Computed values

With PBE+U, we obtain for KCoNiF6 (Imma) an energy of formation of -2.48 eV per atom.
Calculations on C4H8I4Sn (P-42_1c) with MACE-MPA-0+D3(BJ) (machine-learned potential) (remark: doubtful: it relaxed to a cell whose proportions differ from the given one's by over 8%) yield a volume of 18.4 Å³ per atom. As measured, it has a volume of 19.25 Å³/atom (298 K, diffraction).
With LDA+U, we obtain for Cu2NiO2 (C2/c) (↑↑↓↓ spin order) a largest spin moment on one atom of 1.517 μB and an energy relative to the parallel start of 2.781 meV per Ni atom.
With MACE-MPA-0 (machine-learned potential), we obtain for Ir4Al5 (P-1) (remark: without LO-TO splitting) a top optical phonon of 334 cm⁻¹.
Calculations on CuSiO3 (Pmma) (biaxially strained by -1.6% in the (001) plane) with PBEsol+DMFT (remark: not the ground state) yield a largest lasting moment of a d shell in the paramagnet of 0.854 μB and a largest instantaneous moment of a d shell of 0.935 μB.
Calculations on Ni9BiSb2O3 (P-3m1) with PET-MAD-S 1.6 (machine-learned potential) yield a volume of 12.3 Å³ per atom.
Calculations on Co7Ag (P-6m2) with MACE-MPA-0 (machine-learned potential) yield an elastic constant C44 of 55.76 GPa, a Poisson's ratio (Hill average) of 0.324, a longitudinal speed of sound in a polycrystal of 5.435 km/s, a transverse speed of sound in a polycrystal of 2.773 km/s and an elastic Debye temperature of 406.1 K.
With DFT (LDA), we obtain for Heusler-type Mn3Si a density of states within about 0.2 eV of the Fermi level of 1.217 states/eV per atom, a mean Fermi velocity of 1.729 10⁵ m/s, a spin polarisation near the Fermi level of 50.65 % and a largest spin moment on one atom of 1.809 μB. Experimentally, Mn3Si (Fm-3m) has an ordered moment of 1.72 μB (DO3, for Mn, B site).
Calculations on AuGaSe2 (Ibam) with PET-OMat-S+D3(BJ) (machine-learned potential) yield a volume of 22.2 Å³ per atom.
Calculations on C10H10AuN2Se8 (P-1) with PET-OMAD-S+D3(BJ) (machine-learned potential) yield an energy of formation of 0.14 eV per atom.
With TM, we obtain for SnTaVS6 (P-31c) (remark: doubtful: it includes the strain energy of another functional's geometry) an energy of formation of -0.80 eV per atom.
Calculations on SrS (Pm-3m) (P = 4.5 GPa) with SevenNet-l3i5 (machine-learned potential) yield a volume of 23.0 Å³ per atom. Experiment gives SrS (Fm-3m) at ambient pressure a volume of 27.27 Å³/atom (diffraction).
Calculations on In6N2P3As (P3m1) with DFT-HSE06 (remark: doubtful: it includes the strain energy of another functional's geometry) yield an energy of formation of -0.02 eV per atom.
Calculations on pyrite-type MgO2 with r2SCAN+D4 yield a mean electron mass of 2.01 electron masses.
With DFT-PBEsol, we obtain for ordered Ba0.5Sr0.5Al2O4 (P1) (remark: doubtful) a hole mass (harmonic mean over directions) of 9.188 m_e.
With SCAN, we obtain for GaBN2 (P3m1) (+2% equibiaxial strain in (0001), other strain components zero) a hole mass (harmonic mean over directions) of 0.625 m_e, an energy relative to the unstrained cell of 11.34 meV/atom and a mean in-plane stress, positive in tension of 10.37 GPa.
Calculations on NiMo (Pm-3m) with PET-OMat-S (machine-learned potential) yield an energy of formation of 0.29 eV per atom.
With DFT-PBEsol, we obtain for ZnMnSi (P4/nmm) (remark: not the ground state) a bulk modulus of 140 GPa.
Calculations on Ta4Co3Ni (Amm2) with DFT-HSE06 yield a calculated band gap of 0.00 eV.
Calculations on In2Al3N4Sb (Imm2) with DFT-r2SCAN yield a bulk modulus of 130 GPa.
Calculations on LaZr2Pb (Cmcm) with MACE-MPA-0 (machine-learned potential) yield a volume of 28.4 Å³ per atom.
Calculations on SrIrIn (Pnma) with DFT (LDA) yield a volume of 22.5 Å³ per atom.
Calculations on Sc6PSb5 (C2/m) with DFT-PBEsol yield a volume of 23.4 Å³ per atom.
Calculations on ordered AgBS1.5Se0.5 (P1) (ordered P1 structure with 42% unlike-atom pairs) with DFT-PBEsol yield a mean electron mass of 0.38 electron masses.
With SCAN+rVV10, we obtain for ScTiZr6 (P-6m2) a density of states within about 0.2 eV of the Fermi level of 0.739 states/eV per atom.
Calculations on Cs2AgAuCl5F (Fmm2) with PBEsol+D3 yield a volume of 26.7 Å³ per atom.
With DFT-r2SCAN, we obtain for PdNi3B2 (Fmm2) (+2% uniaxial strain along [100], other dimensions held) a mean distance to the nearest neighbour of 2.151 Å, a shortest distance from Ni to its first shell of neighbours of 2.129 Å and a longest distance from Ni to its first shell of neighbours of 2.220 Å.
With DFT-PBEsol, we obtain for ordered Hf0.25Zr0.75CoPdIn (P-43m) a density of states within about 0.4 eV of the Fermi level of 0.748 states/eV per atom, a spin polarisation near the Fermi level of -11.85 % and a largest spin moment on one atom of 0.742 μB.
Calculations on Sr2SeI2 (P-3m1) with rev-vdW-DF2 yield an energy of formation of -2.06 eV per atom.
Calculations on Ta7Ni (Im-3m) with DFT-r2SCAN yield a density of states within about 0.2 eV of the Fermi level of 1.010 states/eV per atom.
Calculations on ordered MgSn0.5Ge0.5P2 (I-4) with DFT-HSE06 yield a calculated band gap of 2.29 eV.
Calculations on Sc6Co3AsP2 (C2) (P = 2.5 GPa) with DFT-r2SCAN yield a volume of 16.4 Å³ per atom.